DFT results

r²SCAN+rVV10 run on Cd2SnBr6 (C2/m, #12), In substitutional on Cd, 1 in 8 finished: calculated widest gap near the Fermi level = 1.091 eV, calculated gap between filled and empty levels = 0.474 eV
r2SCAN run on YScN2 (C2, #5), P substitutional on N (site 1 of 3), 1 in 24 finished: calculated widest gap near the Fermi level = 0.407 eV, calculated gap between filled and empty levels = 0.407 eV
r2SCAN run on Cs2ZrI3Cl3 (Fmm2, #42), Te substitutional on Cl (site 2 of 2), 8.33% Te (remark: doubtful) finished: calculated widest gap near the Fermi level = 1.031 eV
HSE06 run on barium nickel trioxide (BaNiO3) (P6_3mc, #186), Cs substitutional on Ba, 1 in 6 finished: calculated widest gap near the Fermi level = 3.027 eV, calculated gap between filled and empty levels = 0.000 eV
HSE06 run on cation-ordered rock-salt trilithium niobate, Zn substitutional on Li, 1 in 12 finished: calculated widest gap near the Fermi level = 3.328 eV, calculated gap between filled and empty levels = 1.474 eV, net spin moment of the cell = 1 μB, largest spin moment on one atom = 0.461 μB
evGW0@r²SCAN run on GeBi2Te4 (R-3m, #166), P substitutional on Bi, 1 in 8 finished: calculated widest gap near the Fermi level = 0.727 eV, calculated gap between filled and empty levels = 0.727 eV [expt.: undoped GeBi2Te4 (R-3m): band gap 0.23 eV]
OFR2 run on ordered Cd0.5Zn0.5S (F-43m, #216), neutral interstitial S, 32-atom cell finished: calculated widest gap near the Fermi level = 0.951 eV, calculated gap between filled and empty levels = 0.951 eV
DD-RSH-CAM+SOC run on Ge2SSe3 (Cm) finished: calculated widest gap near the Fermi level = 2.647 eV, calculated gap between filled and empty levels = 2.647 eV
r2SCAN run on Cd2ZnSSe2 (P3m1, #156) finished: calculated widest gap near the Fermi level = 1.253 eV, calculated gap between filled and empty levels = 1.253 eV
mBJ run on normal spinel magnesium aluminum oxide finished: calculated widest gap near the Fermi level = 7.503 eV, calculated gap between filled and empty levels = 7.503 eV
DD-PBE0 run on cubic monocalcium silicate perovskite finished: calculated widest gap near the Fermi level = 6.961 eV, calculated gap between filled and empty levels = 6.961 eV
r2SCAN run on Mg2HgZnTe4 (Pm), I substituting for Te (next to 1 Hg, 1 Mg and 2 Zn), 1 in 16 finished: calculated widest gap near the Fermi level = 1.117 eV, calculated gap between filled and empty levels = 0.000 eV
vdW-DF-cx run on CsSrSbBr6 (P312, #149), neutral Br vacancy, 27-atom cell (remark: doubtful) finished: calculated widest gap near the Fermi level = 1.496 eV
HSE06 run on CaMg5As4 (P-3m1, #164), Al substitutional on Mg (site 1 of 3), 1 in 35 finished: calculated widest gap near the Fermi level = 0.513 eV, calculated gap between filled and empty levels = 0.389 eV, net spin moment of the cell = 1 μB, largest spin moment on one atom = 0.333 μB
MN12-SX run on GST-124 (GeSb2Te4) (R3m, #160) (remark: doubtful) finished: calculated widest gap near the Fermi level = 0.347 eV, calculated gap between filled and empty levels = 0.347 eV
optB86b-vdW run on Sn2Ge2STe3 (Pm, #6) finished: calculated widest gap near the Fermi level = 0.462 eV, calculated gap between filled and empty levels = 0.462 eV
r2SCAN run on Hg3Zn4S7 (I-4m2, #119) finished: calculated widest gap near the Fermi level = 1.069 eV, calculated gap between filled and empty levels = 1.069 eV
DD-RSH-CAM run on Cd2Zn4S3Se3 (P3m1, #156), neutral S vacancy (site 3 of 3), 48-atom cell finished: calculated widest gap near the Fermi level = 2.245 eV, calculated gap between filled and empty levels = 2.245 eV
rev-vdW-DF2 run on CdSnO2 (Pm), neutral O vacancy (site 6 of 6), 24-atom cell finished: calculated widest gap near the Fermi level = 0.350 eV, calculated gap between filled and empty levels = 0.350 eV
PBEsol+D3(BJ) run on Cd5ZnTe6 (R3, #146) finished: calculated widest gap near the Fermi level = 0.748 eV, calculated gap between filled and empty levels = 0.748 eV
HSE06 run on ScTl2BiS4 (P2/m, #10), Se substitutional on S (6-fold site), 1 in 16 finished: calculated widest gap near the Fermi level = 1.159 eV, calculated gap between filled and empty levels = 1.159 eV
PBEsol run on MgCdZn4S6 (R3, #146), Al substitutional on Cd, 1 in 4 finished: calculated widest gap near the Fermi level = 2.077 eV, calculated gap between filled and empty levels = 0.000 eV
r²SCAN0 run on Rb2TaSCl5 (I4mm, #107), neutral Ta vacancy, 36-atom cell finished: calculated widest gap near the Fermi level = 3.179 eV, calculated gap between filled and empty levels = 3.179 eV, net spin moment of the cell = 1 μB, largest spin moment on one atom = 0.381 μB
DD-r²SCANH run on HCrO2 (Cc), neutral H interstitial, 32-atom cell finished: calculated widest gap near the Fermi level = 2.905 eV, calculated gap between filled and empty levels = 0.000 eV [expt.: HCrO2 (phase not stated): optical gap 3.0 eV (n-type inner layer of passive film on Cr, pH 8.5 buffer, photocurrent spectroscopy)]
HSE06 run on Ag2SiS3 (P21/c), Hg substituting for Ag (4-fold site), 1 in 8 finished: calculated widest gap near the Fermi level = 1.363 eV, calculated gap between filled and empty levels = 0.000 eV
TM run on Mg5NiO6 (C2/m, #12), neutral H interstitial, 36-atom cell finished: calculated widest gap near the Fermi level = 0.913 eV, calculated gap between filled and empty levels = 0.913 eV
PBEsol run on Al6AsSb5 (Cm, #8) (remark: doubtful: it relaxed to a cell whose proportions differ from the given one's by over 8%) finished: calculated widest gap near the Fermi level = 0.834 eV, calculated gap between filled and empty levels = 0.834 eV
PBEsol+D3(BJ) run on CdSnO3 (Pnma) finished: calculated widest gap near the Fermi level = 0.822 eV, calculated gap between filled and empty levels = 0.822 eV [expt.: band gap 3.0 eV (powder)]
r²SCAN+D3(BJ) run on beta-InSe (P63/mmc), Be substituting for Se, 1 in 16 finished: calculated widest gap near the Fermi level = 0.221 eV, calculated gap between filled and empty levels = 0.000 eV [expt.: undoped InSe (P63/mmc): band gap 1.27 eV (300 K, optical absorption)]
B1WC run on Hf3TiS2Se6 (C2/m), neutral Se-on-S antisite, 36-atom cell finished: calculated widest gap near the Fermi level = 0.846 eV, calculated gap between filled and empty levels = 0.846 eV
HSE06 run on LiNbO3-type MgTiO3 (R3c), Br substituting for O, 1 in 24 finished: calculated widest gap near the Fermi level = 2.938 eV, calculated gap between filled and empty levels = 1.764 eV, net spin moment of the cell = 1 μB, largest spin moment on one atom = 0.679 μB [expt.: undoped MgTiO3 (geikielite, R-3): band gap 3.7 eV]
CAM-B3LYP run on In5Ga3P8 (R3m) (remark: doubtful: differences from other cells or methods may come from unequal k-meshes, smearings or other settings) finished: calculated widest gap near the Fermi level = 4.029 eV, calculated gap between filled and empty levels = 4.029 eV